Simulation summary

One He atom in borophosphosilicate glass with three B and two P to 14 Si (modelled as Si28B6P4O75) (at one cell's bottleneck, in a ring of 5 Si, 3 B, 1 P and 9 O atoms, centred 1.91 Å from the nearest atom of the undisturbed glass, closest contact He to B 2.22 Å) was studied in PBE0-D3(BJ) on r²SCAN+rVV10 geometries (remark: not checked against measurements; the glass is a bond-switching model), where its permeation barrier (highest point on the lowest-barrier path through the glass, relative to the free gas) equals 0.34 eV and its activation energy for diffusion, from the most stable site to the top of the easiest path through the glass equals 0.40 eV. Within r²SCAN + Boltzmann transport with a constant mean free path, CsCl-type ScAu (r2SCAN structure) (remark: not checked against measurements; the lattice has imaginary phonons at 295 K in one or more functionals) is found to have a transverse orbital magnetoresistance Δρ/ρ at Bλ = 100 T nm (averaged over three axes) of 0.74 %, a transverse orbital magnetoresistance Δρ/ρ at Bλ = 1000 T nm (averaged over three axes) of 18 %, an orbital Δρ/ρ (B ∥ I, three-axis average, Bℓ = 100 T nm) of 0.18 % and an orbital Δρ/ρ (B ∥ I, three-axis average, Bℓ = 1000 T nm) of 4.2 %. An O atom (bonded to C and Hf; one of 4 alike) of intact adsorbed Hf(OEt)4 on α-cristobalite SiO<sub>2</sub>(101) surface with 4.9 single silanol groups per nm² (coverage 0.61 per nm²) was studied in PBEsol ΔSCF on r²SCAN+rVV10 geometries (remark: not checked against measurements; at best metastable, as a reacted form is lower), where its core-level O 1s binding-energy shift (relative to O bonded to C and Hf in gaseous Hf(OEt)4) equals 0.00 eV. Within r²SCAN, Hf-site W in ordered Hf<sub>0.5</sub>Zr<sub>0.5</sub>O<sub>2</sub> [No. 7] (net spin 2 μB at charge -2 and 1 μB at charge -3) (remark: one charge is never the lowest (negative U)) is found to have a ΔQ (-2/-3) of 7.40 amu^½ Å and a largest shift in atomic position between the relaxed -2 and -3 charge states of 0.41 Å. The reaction O-H* + AlH3(NEtMe2) → O-AlH2(NEtMe2)* + H2 (first ligand exchange) on hydroxyl-terminated α-Al<sub>2</sub>O<sub>3</sub>(0001), 15.3 bridging OH per nm² (1.37 nm² cell) was studied in rev-vdW-DF2//r²SCAN+rVV10 (remark: not checked against measurements), where its adsorption energy of the reactant before it reacts (negative values mean binding) equals -1.04 eV, its reaction energy from separated reactants to separated products equals -1.23 eV, its reaction energy from separated reactants to separated products, best site found equals -1.72 eV, its E(adsorbed products) − E(separated reactants), before desorption equals -1.32 eV and its energy needed to release the adsorbed product into the gas phase equals 0.09 eV. Within rev-vdW-DF2 in VASP, γ-titanium aluminide is found to have a formation energy from the elements of -0.4 eV atom⁻¹. Experiment gives it a formation enthalpy of -72.7 kJ/mol. Within optB88-vdW//rev-vdW-DF2, the bond scission of adsorbed CH<sub>3</sub>CH<sub>2</sub>CH<sub>2</sub>CH that gives CH<sub>3</sub>CH<sub>2</sub>CH<sub>2</sub>C* and H* on rhodium (111) (remark: not checked against measurements) is found to have a Δ<sub>r</sub>E for separately adsorbed species of -0.75 eV. Within ωB97M-V//ωB97X-D3(BJ), gaseous ClNO (name: nitrosyl chloride) (remark: not checked against measurements; spin-contaminated) is found to have a VDE of the anion (dissociated into weakly bound fragments) of 3.37 eV. An O atom (neighbours Zn at 1.90 Å (which has 4 O), Zn at 1.99 Å (4 O), In at 2.16 Å (6 O); 3.13 Å from the defect) at interstitial H (charge -1; as H on metal; nearest metals Zn at 1.7 Å, In at 1.9 Å, Zn at 2.5 Å, In at 2.9 Å and Zn at 3.2 Å) in amorphous phase of In-Ga-Zn-O with 1:1:4 cation stoichiometry was studied in r²SCAN (remark: not checked against measurements; a learned potential made the glass; usually not the lowest form at this charge; without the cell's charged background, about 0.2 eV higher per unit of positive charge; with the core hole its sign may differ), where its initial-state O 1s core-level shift (CLS) from the mean O binding energy in the defect-free film equals -0.83 eV and its O 1s binding energy shift without final-state effects, relative to the same atom in the absence of the defect equals -0.60 eV. Within CCSD(T)//ωB97X-D3(BJ), O⁺ fragment ion production via e⁻ + PO<sub>2</sub>(OH) → PO(OH) + O⁺ + 2e⁻ in the gas phase (remark: not checked against measurements) is found to have a thermochemical reaction threshold ΔE(0 K) of 18.42 eV. One H2O molecule in a-SiC:H with 42 at.% H (modeled as Si<sub>40</sub>C<sub>44</sub>H<sub>60</sub>) (at one cell's bottleneck, in a ring of 9 Si and 9 C atoms, centred 1.53 Å from the nearest atom of the undisturbed glass, closest contact H to H 1.79 Å) was studied in r²SCAN+rVV10 (remark: not checked against measurements; the glass is a bond-switching model), where its permeation barrier (highest point on the lowest-barrier path through the glass, relative to the free gas) equals 0.95 eV, its activation energy for diffusion, from the most stable site to the top of the easiest path through the glass equals 1.43 eV and its zero-point energy correction to the permeation barrier equals 0.11 eV. the reaction (Cp)* + O* → cyclo[CCHCHCHCH]* + OH* on Ir(111) was studied in rev-vdW-DF2, where its C-H separation at the saddle point for the dissociating bond equals 1.52 Å, its H–O distance in the transition state, forming bond equals 1.18 Å, its absolute value of the transition-state imaginary frequency, frozen slab equals 1236 cm^-1, its net Bader charge on the adsorbate in the activated complex equals -0.72 e and its ZPE(TS) − ZPE(reactant state) equals -0.16 eV. The reaction Y-O + H2O → Y-OH + H-O of one molecule with one Y-O bond in glassy Y<sub>2</sub>Si<sub>2</sub>O<sub>7</sub> (at one 2.39 Å bond picked for a low transition state, with the attacked Y bonded to 8 O, and the leaving O to 1 Si and 2 Y at angles of 92° and 112° to the bond, in the product) was studied in r²SCAN+rVV10 (remark: a learned potential made the glass; other bonds change too; the molecule falls apart with no barrier), where its net atomic charge on the attacked Y (Bader) equals 2.29 e, its AIM charge on the departing oxygen atom equals -1.52 e, its atoms-in-molecules (AIM) net charge of the molecule's oxygen equals -1.38 e and its Bader charge of the transferred hydrogen equals 0.67 e. Within r²SCAN+rVV10, monoclinic HfO<sub>2</sub>, space group P21/c, with Ti substituted on 6.25% of the cation sublattice (clamped to the polar phase's (001) plane at -1% biaxial strain, in its own lowest orientation, one quasi-random Hf30Ti2O64 cell) (remark: not checked against measurements) is found to have a computed VBM–CBM gap (counting any defect levels) of 3.5 eV. ethylcyclopentadienyl adsorbates on ruthenium (10-15) (1.69 nm² cell) was studied in rev-vdW-DF2 (remark: a forced packing, past saturation), where its work function at an adsorbate density of 4.7 nm⁻² equals 3.81 eV and its average Bader charge per adsorbate at a coverage of 4.7 nm⁻² equals -0.34 e. the isolated neutral Ni–Ru diatomic system (lowest electronic state found, relative to the separate atoms) was studied in scalar-relativistic Hartree-Fock (remark: not checked against measurements), where its E<sub>int</sub> at R = 0.7 Å equals 553.0 eV, its E<sub>int</sub> at R = 0.8 Å equals 314.9 eV, its E<sub>int</sub> at R = 0.9 Å equals 187.6 eV, its E<sub>int</sub> at R = 1 Å equals 115.3 eV, its E<sub>int</sub> at R = 1.1 Å equals 72.54 eV and its E<sub>int</sub> at R = 1.2 Å equals 46.79 eV. interstitial O at the Σ5 (210)[001] symmetric tilt grain boundary in fcc Cu (one O atom per 0.14 nm² of boundary, pulled along its normal at 0 K with the lateral lattice held, 30-site bicrystal 3.6 Å across at its narrowest with boundaries 12 Å apart, strain counted from the clean bicrystal's length, tension positive) was studied in RPBE, where its normal stress at 0% strain equals -4.5 GPa and its normal stress at 3% strain equals 0.6 GPa. Within RPBE ΔSCF on r²SCAN+rVV10 geometries, a C atom (bonded to O and Mo; one of 5 alike) of intact adsorbed Mo(CO)6 on O(2×1)/Mo(110) with threefold-hollow adsorption at θ_O = 0.5 (coverage 0.89 per nm²) (remark: not checked against measurements; at best metastable, as a reacted form is lower) is found to have a C 1s core-level shift (work function of the adsorbate-free surface added) with respect to C bound to O and Mo in gaseous molybdenum hexacarbonyl of -2.18 eV. Within harmonic transition-state theory on r²SCAN+rVV10//rev-vdW-DF2, the reaction SiFI* → SiI* + F* on Si-terminated tetragonal MoSi2(112) (remark: the same calculation in rev-vdW-DF2 missed its lab check on barriers; the surface itself rearranges; no saddle was found on the path) is found to have a log10 of the forward rate constant in s⁻¹ at 200 °C of 5.2, a log10 of the forward rate constant in s⁻¹ at 300 °C of 6.7, a log10 of the forward rate constant in s⁻¹ at 400 °C of 7.7 and a log10 of the reverse rate coefficient in s⁻¹ per surface site at 300 °C, for unit coverages of the reacting species of 3.4. Within r²SCAN, an O atom (bonded to 3 In and 1 Zn; 2.56 Å from the defect) at an O vacancy (charge 0; the missing O was bonded to 1 In, 1 Ga and 2 Zn; nearest metals Zn at 1.7 Å, Zn at 1.7 Å, Ga at 1.7 Å, In at 2.4 Å and In at 3.4 Å) in a-InGaZnO<sub>4</sub> cooled at a rate of 270 × 10¹² K/s (remark: not checked against measurements; a learned potential made the glass; includes a lasting rearrangement of the glass; with the core hole its sign may differ) is found to have an initial-state O 1s core-level shift (CLS) from the mean O binding energy in the defect-free film of 0.03 eV and an O 1s binding energy shift without final-state effects, relative to the same atom in the absence of the defect of -0.19 eV. O-vacancy defect in an a-In-Zn-O film composition of In:Zn = 1:1 (atomic) (162-atom sample no. 5) was studied in HSE (remark: a learned potential made the glass; not checked against measurements; the RPA puts such levels lower in energy; corrected for the glass's own relaxation), where its energy separation E<sub>C</sub> − E<sub>T</sub> for the +2/0 transition between the lowest-energy sites of the two charge states equals -0.47 eV. a 3-layer WS<sub>2</sub> slab with the stacking sequence AbA-BaB-AbA (sites lettered from the bottom, anions in capitals) was studied in r²SCAN+rVV10 (remark: not checked against measurements), where its ⟨φ⟩_2 − ⟨φ⟩_1 (layer averages of the electrostatic potential at the atoms, numbered from the lowest layer) equals 6.7 mV, its number of electrons transferred per unit area from layer 1 to layer 2 above it equals -0.06 ×10¹² cm⁻², its ⟨φ⟩_3 − ⟨φ⟩_2 (layer averages of the electrostatic potential at the atoms, numbered from the lowest layer) equals -6.7 mV and its number of electrons transferred per unit area from layer 2 to layer 3 above it equals 0.06 ×10¹² cm⁻². The removal of one surface atom as NH3(g) on GaN(0001) (0.75 ML OH and 0.25 ML H<sub>2</sub>O filling the Ga top sites) + 5.7 HCl adsorbed per nm² (1.05 nm² cell) was studied in r²SCAN+rVV10 (remark: not checked against measurements; a rebuilt layer, which a real surface needn't reach; an upper bound; the polar slab has an unscreened field; the starting surface has a lower form), where its removal energy of the most easily removed site found, with surface species providing any ligands equals 1.36 eV. The reaction N-H* + MoO2(acac)2 → N-MoO(OH)(acac)2* (MoO2(acac)2 = bis(acetylacetonato)dioxomolybdenum) on amorphous Si3N4 with 4.3 NH2 and 4.3 NH per nm² (2.33 nm² cell) was studied in rev-vdW-DF2//r²SCAN+rVV10 (remark: not checked against measurements; its edge-sharing tetrahedra may be unusually reactive; one patch of a glass that a learned potential made; the slab has a lower form), where its reaction energy with the products still adsorbed and the surface annealed, referenced to the separated reactants equals -0.57 eV.